Calculated properties

## Sn3Y [Fm-3m, #225], under 3 GPa pressure
DFT-PBEsol results
volume: 25.4 Å³/atom

## Sn4S5Se2Te [Cm, #8], +0.75% (001) biaxial strain
DFT-r2SCAN results
volume: 26.3 Å³/atom

## copper magnesium tin sulfide [P-3m1, #164], under 4 GPa pressure
DFT-PBE results
volume: 21.3 Å³/atom

## Pt2RuMo3Si3 [P3m1, #156]
DFT-PBE results
volume: 16.9 Å³/atom

## CuCo [P-6m2, #187]
MACE-MPA-0 (machine-learned potential) results
volume: 11.4 Å³/atom

## NbBiLi2S6 [R-3, #148]
DFT-PBEsol results
volume: 20.5 Å³/atom

## Bi2Pt2ZrSr [R3m, #160], +0.75% (0001) biaxial strain
DFT-PBEsol results
volume: 25.3 Å³/atom

## PdIrGd2Si2 [Pmc21, #26]
PBE+U results
volume: 19.1 Å³/atom

## zinc metavanadate [C2/m, #12]
BLYP results
volume: 13.8 Å³/atom
experiment: ZnV2O6 (C2): volume = 11.07 Å³/atom (diffraction)

## molybdenum phosphide [P-6m2, #187], under 10 GPa pressure
PET-OMat-S (machine-learned potential) results
volume: 13.9 Å³/atom
experiment: MoP (P-6m2) at ambient pressure: volume = 14.35 Å³/atom (diffraction)

## FeCoNi [I4mm], at 8 GPa
DFT-PBE results
volume: 10.8 Å³/atom

## PtNiAl2 [P21], +0.8% biaxial strain in the (010) plane
DFT-PBE results
volume: 13.9 Å³/atom

## Ge3C [Cm, #8]
GFN1-xTB (tight binding) results
volume: 18.2 Å³/atom

## HfTiVN3 [I4mm]
DFT-PBEsol results
volume: 9.9 Å³/atom

## HgLi4GeO4 [C2/m, #12], under 6 GPa pressure
DFT-PBEsol results
volume: 9.9 Å³/atom

## GaInO3 [R3, #146]
DFT-PBE results
volume: 12.5 Å³/atom
experiment: GaInO3 (P63/mmc): volume = 11.42 Å³/atom (diffraction)

## Re3S4Cl [P-1, #2], -3% (001) biaxial strain
PBE+D3(BJ) results
volume: 19.4 Å³/atom

## InSc6N7 [Immm, #71], -1.5% [010] uniaxial strain
PET-MAD-S 1.6 (machine-learned potential) results
volume: 11.4 Å³/atom

## Cu2Mn2AsSb [P4mm]
DFT-PBE results
remark: not the ground state
volume: 15.2 Å³/atom

## In2Ga4As5Sb [P3m1], -1% uniaxial strain along [11-20]
DFT-PBEsol results
volume: 25.5 Å³/atom

## InKClBr [P4mm, #99]
DFT-PBEsol results
volume: 27.9 Å³/atom

## HfSnS2Se2 [P2/m]
PBE+D3(BJ) results
volume: 23.6 Å³/atom

## Zr2CaSrO6 [Imm2, #44], under 20 GPa pressure
DFT-PBE results
volume: 12.5 Å³/atom

## alpha-HgI2 [P42/nmc], -1.2% biaxial strain in the (001) plane
PET-OMAD-S+D3(BJ) (machine-learned potential) results
volume: 36.2 Å³/atom
experiment: unstrained HgI2 (P42/nmc): volume = 39.46 Å³/atom (diffraction)

## ScTaO4 [C2/c]
DFT-PBEsol results
volume: 10.9 Å³/atom

## In3PAsSb [P3m1, #156]
PET-OMat-S (machine-learned potential) results
volume: 30.8 Å³/atom

## Zr4HfN5 [Immm, #71]
DFT-r2SCAN results
volume: 12.0 Å³/atom

## Ti2CO2 [I-4m2, #119], under 6 GPa pressure
MACE-MPA-0 (machine-learned potential) results
volume: 11.7 Å³/atom

## fcc palladium
PW91 results
volume: 15.3 Å³/atom
experiment: volume = 14.71 Å³/atom (diffraction)

## w-boron nitride
rev-vdW-DF2 results
volume: 5.9 Å³/atom
experiment: BN (F-43m): volume = 5.91 Å³/atom (diffraction)

## Co6MgGe3Si3 [P-6m2, #187], -1.2% (0001) biaxial strain
PET-OMat-S (machine-learned potential) results
volume: 12.3 Å³/atom

## TiZrHf2Se8 [P-3m1, #164], +2.4% (0001) biaxial strain
rev-vdW-DF2 results
volume: 25.1 Å³/atom